At the HSE06 level, HgCdSeTe in P3m1, trigonal (+2.4% uniaxial strain along [1-100], other dimensions held) shows a calculated Eg (direct) of 0.154 eV.
According to r2SCAN+SOC, the Ta-Hf compound TaHf6 in I4/mmm, tetragonal has a heat of formation of 0.1 eV/atom.
According to rev-vdW-DF2, the copper chromium chloride Cu2CrCl6 in R3, rhombohedral has a V/N of 21 A^3/atom.
At the MACE-MPA-0 (machine-learned potential) level, YCo2In in P63/mmc (remark: without LO-TO splitting) shows a highest phonon wavenumber at q = 0 (without LO–TO splitting) of 181 cm^-1.
According to sX-LDA, GeTiSe3 in R-3, rhombohedral (at 4.5 GPa) (remark: doubtful: a missing or small moment may come from starting with too little spin, or none) has a calculated energy band gap of 0.0 eV.
According to PBEsol, Cd6Se5Te in P-3m1, trigonal has a heat of formation of -0.4 eV/atom.
At the PET-OMat-S (machine-learned potential) level, Ti2Fe2RhNiAl2 in P-4m2 shows a single-crystal elastic constant C44 of 104.5 GPa, a Poisson's ratio from the Hill-averaged bulk and shear moduli of 0.284, a polycrystalline longitudinal sound velocity of 6.650 km s⁻¹, a transverse elastic wave velocity in the polycrystal of 3.651 km s⁻¹ and an elastic Debye temperature θD of 516.6 K.
According to r2SCAN, K3BiAs6Se12 in P-3 (-1% uniaxial strain along [1-100]) has a strain energy of 0.359 meV per atom and an axial stress under uniaxial loading (tensile positive) of -0.360 GPa.
At the BEEF-vdW level, Zr3S2Se2Te2 in P-3m1 (+2% biaxial strain in the (0001) plane) shows a strain energy of 6.380 meV per atom and an average in-plane stress (tensile positive) of 1.822 GPa.
According to HSE06, the barium zirconium phosphide BaZrP2 in R-3m, rhombohedral has a D(E) averaged from about 0.2 eV below to about 0.2 eV above EF of 0.090 states/eV per atom.
According to WC, the indium lanthanum arsenide In3LaAs2 in P-3m1, trigonal (on the lattice of Li3LaAs2) has a D(E) averaged from about 0.2 eV below to about 0.2 eV above EF of 0.565 states/eV per atom.
At the HSE06+D3 level, the tin bismuth selenide SnBiSe3 in R-3, rhombohedral (+0.8% biaxial strain in the (0001) plane) shows a V/N of 30 A^3/atom.
At the PBEsol level, the Cu-Ag compound CuAg3 in Pm-3m, cubic (remark: doubtful) shows a D(E) averaged from about 0.2 eV below to about 0.2 eV above EF of 0.337 states/eV per atom.
According to r2SCAN, the hafnium titanium vanadium oxide Hf2TiVO8 in Immm, orthorhombic has a density ρ of 7.164 g/cm3 and an avg. NN distance rNN of 1.963 Å.
According to r2SCAN+D3(BJ), alpha-krypton difluoride (at 4 GPa) has a lowest ω_opt(Γ) (< 0 if imaginary) of 191.4 cm^-1.
According to HSE06, Al6N3P2As in Pmm2, orthorhombic has a D(E) averaged from about 0.4 eV below to about 0.4 eV above EF of 0.105 states/eV per atom.
At the mBEEF level, the hafnium vanadium oxide HfVO4 in C2/m, monoclinic shows a net magnetization of 0.2 μB per atom.
At the OFR2 level, Ba2AuCuAs2 in P-6m2 (at 4 GPa) shows a D(E) averaged from about 0.2 eV below to about 0.2 eV above EF of 0.092 states/eV per atom.
According to r2SCAN, the Ti-Ir-Bi compound Ti6IrBi in Pm-3, cubic has a unit cell dimension a of 5.135 Å, a density ρ of 8.445 g/cm3, an avg. NN distance rNN of 2.522 Å, a shortest bond length from Ir to its first coordination sphere of 2.835 Å and a maximum distance from Ir to its first-shell neighbors of 2.835 Å.
According to HSE06, tantalum hemicarbide in I4/mcm, tetragonal has a V/N of 13 A^3/atom. Experimentally, Ta2C (P-3m1) has a volume of 13.77 Å³/atom (293 K, diffraction).
At the HISS level, tetragonal CHN in I4mm, tetragonal (at 1.5 GPa) shows a calculated Eg (direct) of 9.094 eV.
At the vdW-DF3-opt2 level, Zr4TiC2Se in P-6m2 shows a V/N of 17 A^3/atom.
At the HSE12s level, InAlTeSe2 in Cm (on the lattice of InAlTeS2) shows a calculated energy band gap of 1.2 eV.
According to HSE06, the titanium tantalum chromium nitride TiTa2CrN4 in R3m, rhombohedral has a calculated energy band gap of 0.0 eV.
According to LDA, the niobium indium fluoride NbInF3 in Pm-3m, cubic has a heat of formation of -1.9 eV/atom.
At the PBEsol level, In2GaP2As in Immm, orthorhombic shows a K0 of 83 GPa.
According to HSE06, stannite CCdTS in I-42m, tetragonal (+1% uniaxial strain along [100]) has a calculated Eg (direct) of 1.218 eV, a strain energy of 0.277 meV per atom and an axial stress under uniaxial loading (tensile positive) of 0.438 GPa. When unstrained Cu2CdSnS4 (I-42m) is measured, the band gap is 1.37 eV.
According to GW (G0W0@PBE), titanium monosilicide in Cmmm, orthorhombic (+1% uniaxial strain along [001]) has a calculated energy band gap of 0.0 eV. As measured, unstrained TiSi (Pnma) has a band gap of 0 eV (metallic, no gap).
At the HISS level, the W-Ru-Ti compound W3Ru4Ti in I4/mmm, tetragonal shows a V/N of 15 A^3/atom.
At the vdW-DF-cx level, orthorhombic cesium lead tribromide (remark: doubtful: it includes the strain energy of another functional's geometry) shows a heat of formation of -1.7 eV/atom.
According to PET-MAD-S 1.6 (machine-learned potential), the Ba-Cu-Sn-Bi compound Ba2Cu4Sn3Bi in P-4m2, tetragonal (+2% biaxial strain in the (100) plane, other dimensions held) has a strain energy of 7.177 meV per atom and an average in-plane stress (tensile positive) of 2.299 GPa.
According to mBEEF, the vanadium tungsten oxide VW3O8 in Immm, orthorhombic has a D(E) averaged from about 0.4 eV below to about 0.4 eV above EF of 0.401 states/eV per atom and a largest local magnetic moment (spin contribution) of 0.000 μ_B.